Simulation summary

PBE gives W2FeBe3 (P63/mmc) a maximum local magnetic moment of 1.23 Bohr magnetons, a magnetization of 0.00 T, a magnitude of the spin polarization at the Fermi level of 0.0 % and an energy of the lowest non-ferromagnetic order relative to the ferromagnetic state of -34.7 meV per magnetic atom.
r2SCAN gives Li4FePd5 (P4/mmm) a net magnetization of 0.00 μB per atom.
r²SCAN+U predicts that Rb2CrO3 (C2/c) (remark: the magnetic order is undecided) has a net magnetization of 0.33 μB per atom.
r²SCAN+U+rVV10 predicts that Sr2FeO3F (P4/nmm) has a calculated density of 5.10 g cm⁻³ and an energy above the lowest-energy combination of other phases of 1 meV/atom.
r2SCAN predicts that SiC2F5 (P-1) has an atomic volume of 14.6 Å³/atom.
r²SCAN+U+rVV10 predicts that MnPO4 (C2/c) has a calculated density of 3.84 g cm⁻³. Measurements on MnPO4 (purpurite, Pnma) find a density of 3.4 g/cm³.
r²SCAN+rVV10 gives CsRbS (Pnma) a net magnetization of 0.00 μB per atom.
r2SCAN predicts that Cu3Au2O6 (C2) has an E_form of -0.43 eV per atom.
PBE predicts that Lu2Ge2O7 (C2/m) has a net magnetization of 0.00 μB per atom.
HSEsol gives KMgInSb2 (P2/m) an atomic volume of 32.3 Å³/atom.
DD-RSH-CAM with spin-orbit coupling gives ordered GeSe0.5S0.5 (P63mc) a theoretical band-gap energy of 0.44 eV. Measurements on GeSe0.5S0.5 (alloy, Pnma) find a band gap of 1.28 eV (optical absorption).
r2SCAN gives RbNd2CuS4 (Cmcm) a calculated density of 4.64 g cm⁻³ and an energy above the lowest-energy combination of other phases of -23 meV/atom.